- Cu (Fm-3m), (001) surface, 8.9 Å film: EAM (force field) surface energy γ 1.3 J/m2; vs experimental value: Cu (Fm-3m): mean surface energy 1.67 J/m² (near melting point)
- trigonal SnSi$_{4}$C$_{3}$Ge$_{2}$ (P3m1, no. 156): GFN1-xTB (tight binding) average DOS within approximately ±0.4 eV of the Fermi level 0.097 states/eV per atom
- hexagonal ZrSiC$_{2}$ (P6$_{3}$mc, no. 186), (10-10) facet, 11.4 Å slab: LDA (remark: doubtful: the gap is so narrow that the bands may be crossed or inverted) computed minimum direct band gap 0.259 eV
- Y3InC (Pm-3m), neutral Y-on-In antisite, 35-atom cell, from the pure elements: LDA (remark: doubtful: it includes the strain energy of another functional's geometry) defect formation enthalpy ΔH$_{f}$ 3.6 eV
- InGaAlP3 (P3m1), (11-20) surface, 4.0 Å film: PET-OMAD-S (machine-learned potential) surface energy γ 0.7 J/m2
- monoclinic SnPtS$_{2}$Se$_{2}$ (C2/m, no. 12), two-dimensional (2D) nanosheet, number of layers: 1: r2SCAN+rVV10+SOC computed band gap 1.0 eV
- BN (P-6m2), sheet, 2 layers: HSE06@PBE (remark: doubtful) E$_{vac}$ − E$_{CBM}$ 1.0 eV; vs experimental value: BN (cubic, F-43m): electron affinity -0.3 eV
- rhombohedral CdZnS$_{2}$ (R3m, no. 160), (11-20) facet, 7.9 Å slab: PBE computed band gap 2.1 eV
- orthorhombic CsKPdBr$_{4}$ (Pmmm, no. 47): HSE06 computed band gap 2.7 eV
- spinel sodium tungstate: optB88-vdW volume per atom 14 Å³/atom; vs experimental value: volume 13.59 Å³/atom (298 K, diffraction)
- cubic Li$_{2}$PdIn (F-43m, no. 216), (110) facet, 6.7 Å slab: LDA surface energy γ 1.2 J/m2
- rhombohedral Ge$_{2}$SiN$_{4}$ (R3m, no. 160), $\mathrm{Ga_{Ge}}$ center (4-fold site), site fraction 1/8: PBEsol (remark: doubtful) net spin magnetisation per cell 0.193 μB, largest atomic spin magnetic moment 0.021 μB
- monoclinic ZrSnS$_{4}$ (C2/m, no. 12), two-dimensional (2D) nanosheet, number of layers: 1: HSEsol valence band maximum below the vacuum level 7.2 eV
- monoclinic Ni$_{2}$GeSi (P2$_{1}$/m, no. 11), (010) facet, 5.1 Å slab: PBE work function 4.6 eV
- orthorhombic RePtS$_{2}$Te$_{2}$ (Imm2, no. 44), (110) facet, 5.1 Å slab: PBE work function 4.8 eV
- hexagonal rhodium monoboride, (10-10) facet, 8.7 Å slab: PET-OMat-S (machine-learned potential) surface energy γ 2.2 J/m2